First-principles data

## Co$_{2}$FeHf in P4/mmm
r²SCAN results
max. atomic moment: 3.19 μ_B
volume magnetization μ$_{0M}$: 1.18 T
unsigned degree of spin polarisation at E$_{F}$: 8 %
lowest energy among non-FM spin configurations, referenced to FM: 98 meV per magnetic atom

## Li7TaMo4Tc3O24 in R3
r2SCAN+U results
max. atomic moment: 1.44 μ_B
volume magnetization μ$_{0M}$: 0.00 T
lowest energy among non-FM spin configurations, referenced to FM: -61.4 meV per magnetic atom

## Br$_{6}$CrCsGeTl in F$\bar{4}$3m
r2SCAN+rVV10 results
remark: the magnetic order is undecided
max. atomic moment: 3.56 μ_B
volume magnetization μ$_{0M}$: 0.15 T
unsigned degree of spin polarisation at E$_{F}$: 100 %
lowest energy among non-FM spin configurations, referenced to FM: 3.8 meV per magnetic atom

## Ta6Mn23 in Fm-3m
r²SCAN results
max. atomic moment: 3.26 μ_B
volume magnetization μ$_{0M}$: 0.72 T
unsigned degree of spin polarisation at E$_{F}$: 25 %

## MnO$_{2}$ in I4/m
r2SCAN+U results
max. atomic moment: 2.59 μ_B
volume magnetization μ$_{0M}$: 0.00 T
lowest energy among non-FM spin configurations, referenced to FM: -21 meV per magnetic atom
lab value: MnO2 (rutile, P42/mnm): ordered moment 2.34 μB (for Mn, neutron scattering)

## Ga$_{2}$N$_{3}$Sc in P3m1
r²SCAN results
remark: the magnetic order is undecided
max. atomic moment: 0.24 μ_B
volume magnetization μ$_{0M}$: 0.01 T
unsigned degree of spin polarisation at E$_{F}$: 51 %
lowest energy among non-FM spin configurations, referenced to FM: 0.0 meV per magnetic atom

## GeSbBr8 in P-1
r2SCAN+rVV10 results
max. atomic moment: 0.16 μ_B
volume magnetization μ$_{0M}$: 0.00 T

## Ca$_{3}$FeO$_{6}$Rh in R$\bar{3}$c
r2SCAN+U results
max. atomic moment: 3.94 μ_B
volume magnetization μ$_{0M}$: 0.00 T
lowest energy among non-FM spin configurations, referenced to FM: -2 meV per magnetic atom

## GaHf$_{3}$Mn$_{2}$N in Fd$\bar{3}$m
r²SCAN results
max. atomic moment: 3.39 μ_B
volume magnetization μ$_{0M}$: 0.00 T
unsigned degree of spin polarisation at E$_{F}$: 0.00 %
lowest energy among non-FM spin configurations, referenced to FM: -76 meV per magnetic atom

## O$_{3}$VZr in R3c
r2SCAN+U results
max. atomic moment: 2.12 μ_B
volume magnetization μ$_{0M}$: 0.00 T
lowest energy among non-FM spin configurations, referenced to FM: -51 meV per magnetic atom

## As$_{2}$Co$_{2}$O$_{7}$ in P3
r2SCAN+U results
max. atomic moment: 2.57 μ_B
volume magnetization μ$_{0M}$: 0.00 T
lowest energy among non-FM spin configurations, referenced to FM: -10 meV per magnetic atom

## ZrNb3Fe6Ga2 in P3m1
r²SCAN results
max. atomic moment: 2.41 μ_B
volume magnetization μ$_{0M}$: 0.01 T
unsigned degree of spin polarisation at E$_{F}$: 7 %
lowest energy among non-FM spin configurations, referenced to FM: -29 meV per magnetic atom